Au4In7Pd (space group P-43m) by DFT (PBEsol) → mean atomic volume 22.4 Å^3/atom
hexagonal GaBr2I (space group No. 194) by DFT-LDA (remark: doubtful: it relaxed to a cell whose proportions differ from the given one's by over 8%) → mean atomic volume 34.8 Å^3/atom
V3Mn2Co (space group P4/mmm) by PET-OMat-S (machine-learned potential) → mean atomic volume 11.9 Å^3/atom
orthorhombic K3RbCl4F4 (space group No. 38) by DFT (PBEsol) → mean atomic volume 22.4 Å^3/atom
orthorhombic B3AlP3As (space group No. 38), pressure: 1.5 GPa by WC → mean atomic volume 14.1 Å^3/atom
LaHfNbO6 (space group P-31c), -1% biaxial strain in the (0001) plane by SevenNet-l3i5+D3(BJ) (machine-learned potential) → mean atomic volume 14.2 Å^3/atom
rhombohedral InGa3P3Sb (space group No. 160), (0001) plane strained biaxially by +1% by HSE06 hybrid DFT → mean atomic volume 24.1 Å^3/atom
tetragonal Ca-Mg-Pt compound CaMg2Pt2 (space group No. 139) by r2SCAN meta-GGA → mean atomic volume 20.5 Å^3/atom
Al2S2Se (space group Cc) by r2SCAN meta-GGA (remark: doubtful: two programs disagree under PBEsol) → mean atomic volume 23.3 Å^3/atom
Ti2PtAl5 (space group Cmmm) by r2SCAN meta-GGA → mean atomic volume 15.2 Å^3/atom
monoclinic PtSSe (space group No. 12), (100) plane strained biaxially by +1.2% by rev-vdW-DF2 → mean atomic volume 21.9 Å^3/atom
pyrite-type PtSb2 (space group Pa-3), -0.75% biaxial strain in the (001) plane by mBEEF → mean atomic volume 21.9 Å^3/atom [measured: unstrained PtSb2 (Pa-3): volume 22.28 Å³/atom (diffraction)]
trigonal MoTi2SiC4 (space group No. 156) by r2SCAN+rVV10 → mean atomic volume 12.3 Å^3/atom
tetragonal BeZn3Se4 (beryllium zinc selenide) (space group No. 121) by PET-MAD-S 1.6 (machine-learned potential) → mean atomic volume 21.2 Å^3/atom
rhombohedral Al5P2As2Bi (space group No. 160), (0001) plane strained biaxially by -1% by GFN1-xTB (tight binding) → mean atomic volume 23.8 Å^3/atom
orthorhombic Ge3Si2 (space group No. 44) by HISS → mean atomic volume 21.3 Å^3/atom
tetragonal Sr-Ti-Ir compound SrTi2Ir3 (space group No. 123) by DFT (PBEsol) → mean atomic volume 16.9 Å^3/atom
Sc2In2AlN5 (space group R-3m), at 4.5 GPa by PET-OMat-S+D3(BJ) (machine-learned potential) → mean atomic volume 11.0 Å^3/atom
hexagonal Zr5VC2N4 (space group No. 187) by DFT (PBEsol) → mean atomic volume 11.5 Å^3/atom
monoclinic Pd-Au-Cu compound Pd2AuCu2 (space group No. 12) by HSE06 hybrid DFT → mean atomic volume 14.4 Å^3/atom
CuGa2AsS2 (space group I-4m2) by DFT (PBEsol) → mean atomic volume 19.7 Å^3/atom
hexagonal MgY2B6 (magnesium yttrium boride) (space group No. 191) by HSE06 hybrid DFT → mean atomic volume 11.3 Å^3/atom
Cu2GeS3 (space group Imm2) by r2SCAN meta-GGA → mean atomic volume 18.3 Å^3/atom
rhombohedral GaAl3P2As2 (space group No. 160) by r2SCAN+SOC → mean atomic volume 21.6 Å^3/atom
lithium niobate-type zinc metagermanate by rigid-ion Morse (force field) → mean atomic volume 9.4 Å^3/atom
triclinic CuAg3Si2Se6 (space group No. 1), pressure: 0.5 GPa by PET-MAD-S 1.6 (machine-learned potential) → mean atomic volume 23.3 Å^3/atom
Nb2Ni (space group I4/mcm) by HSE06 hybrid DFT → mean atomic volume 15.4 Å^3/atom
Ga2S2Te (space group Cc), +1.5% uniaxial strain along [100] by PET-MAD-S 1.6 (machine-learned potential) → mean atomic volume 26.1 Å^3/atom
rhombohedral SrCaF2 (strontium calcium fluoride) (space group No. 166) by HSE06 hybrid DFT → mean atomic volume 23.3 Å^3/atom
monoclinic BaSrPb4As4 (barium strontium lead arsenide) (space group No. 10) by DFT-LDA → mean atomic volume 29.4 Å^3/atom
indium(III) antimonide-IV (space group No. 63) by HSE12s → mean atomic volume 28.1 Å^3/atom [measured: InSb (F-43m): volume 33.85 Å³/atom (diffraction)]
tetragonal La-Au-Ga compound LaAuGa6 (space group No. 123), pressure: 10 GPa by r2SCAN+SOC → mean atomic volume 17.9 Å^3/atom